Simulation summary

A (010) film of FeB (iron monoboride) (roughly 7 Å in thickness, outermost Fe sites occupied by Mn) was studied in WC, where its electronic density of states near the Fermi level (within about 0.2 eV) equals 0.710 states/eV per atom, its DOS spin polarization near EF equals -36.75 % and its max. atomic spin moment ms equals 2.677 μ_B. Within PET-OMat-S+D3(BJ) (machine-learned potential), Sr substituting for Ba (site 1 of 2) in Ba3HfTi2O9 (Pmm2) (1 in 6) is found to have a substitutional energy of -0.11 eV. A neutral Pd vacancy (11-fold site) in Pd2As (P31m) (27-atom cell) was studied in DFT-PBEsol, where its electronic density of states near the Fermi level (within about 0.4 eV) equals 0.498 states/eV per atom. A (010)-oriented surface of MnP-type platinum monogermanide (9.2 Å thick film) was studied in DFT (r2SCAN), where its electronic density of states near the Fermi level (within about 0.2 eV) equals 0.425 states/eV per atom. Within DFT (r2SCAN), the point defect P_S (site 1 of 5) in Mo4S5Te3 (P3m1) (substituted fraction x = 1/20) (remark: doubtful: it includes the strain energy of another functional's geometry) is found to have a substitutional energy of 1.47 eV. The (010) surface of Sn2STe (Cm) (4.3 Å film) was studied in DFT (LDA), where its IP equals 4.84 eV. Within DFT (LDA), the point defect Zr_Ti in NbTiSi4 (F222) (16.7% Zr doping) is found to have an electronic density of states near the Fermi level (within about 0.4 eV) of 0.264 states/eV per atom. MnCaSi (P4/nmm) was studied in DFT-PBE, where its electronic density of states near the Fermi level (within about 0.4 eV) equals 0.714 states/eV per atom, its DOS spin polarization near EF equals -18.65 % and its max. atomic spin moment ms equals 2.022 μ_B. Experimentally, it has an ordered moment of 3.27 μB (powder, for Mn, neutron diffraction).